Within r2SCAN, CsCl-type RuSi (+3% biaxial strain in the (110) plane) is found to have a theoretical VBM–CBM gap of 0.00 eV. Experimentally, unstrained RuSi (P213) has a band gap of 0.26 eV (electrical transport).

Within SevenNet-l3i5+D3(BJ) (machine-learned potential), InAlO3 (R3m, rhombohedral) (-0.8% uniaxial strain along [0001]) is found to have a volume per atom of 11.0 Å³/atom.

Within r²SCAN+D3(BJ), PbZnNCl (P3m1, trigonal) is found to have a theoretical smallest direct gap of 2.123 eV.

InGaZnO4 (R3m, rhombohedral) (+0.8% biaxial strain in the (0001) plane) was studied in HSEsol, where its theoretical VBM–CBM gap equals 2.67 eV. In experiments on unstrained InGaZnO4 (R-3m), the band gap is 3.27 eV (powder, optical gap).

Within r2SCAN, Mg3SeTe2 (P3m1) is found to have a me* of 0.24 m_0.

In3ScAl2N6 (P31m, trigonal) (-2.4% uniaxial strain along [11-20], other dimensions held) was studied in HSEsol, where its theoretical VBM–CBM gap equals 2.22 eV.

In4PAs2Sb (Pm, monoclinic) (+1.5% biaxial strain in the (001) plane) was studied in PBEsol, where its lattice parameter a equals 7.641 Å, its b equals 4.406 Å, its lattice parameter c equals 7.491 Å, its density equals 5.334 g/cm3, its average nearest-neighbor distance ⟨dNN⟩ equals 2.634 Å and its d_min(P–first shell) equals 2.560 Å.

Within rev-vdW-DF2, MoPtS4 (P2/m, monoclinic) is found to have a density of 6.248 g/cm3, an average nearest-neighbor distance ⟨dNN⟩ of 2.415 Å, a lattice parameter a of 5.247 Å, a b of 3.405 Å, a lattice parameter c of 6.237 Å and a conventional-cell β of 91.14 °.

Within PBEsol, Nb2NAsO (P2/m) (at 2 GPa) is found to have a lattice parameter a of 5.271 Å, a b of 2.862 Å, a lattice parameter c of 6.396 Å, a density of 5.441 g/cm3, an average nearest-neighbor distance ⟨dNN⟩ of 2.173 Å and a d_min(N–first shell) of 2.038 Å.

Within PET-OMat-S (machine-learned potential), Hf2N2S (P63/mmc, hexagonal) (remark: without LO-TO splitting) is found to have an ω_max(Γ) of 615 1/cm.

TiNbGa2 (Pmmm, orthorhombic) (-2.25% biaxial strain in the (001) plane, other dimensions held) was studied in PBEsol, where its DOS within ~0.2 eV of EF equals 0.470 states/eV per atom, its mean magnitude of the group velocity on the Fermi surface equals 4.893 10⁵ m/s and its strain energy equals 18.73 meV atom⁻¹.

CoCu (R-3m, rhombohedral) was studied in SevenNet-l3i5 (machine-learned potential), where its bulk modulus K equals 201 GPa.